compound & space group & case & functional & volume [Å³ per atom] & observed \\
\hline
rock-salt CdTe & - & - & PBEsol+SOC & 27 & CdTe (F-43m): volume 34.01 Å³/atom (diffraction) \\
cubic AlLaO$_3$ & - & under uniaxial strain of -1.6% in the [111] direction & SCAN & 11 & unstrained AlLaO3 (Pm-3m): volume 11.11 Å³/atom (diffraction) \\
Al2NP & P3m1 & - & AM05 & 15 & - \\
AgAsClGa & I2$_1$2$_1$2$_1$ & - & DFT-PBE & 26 & - \\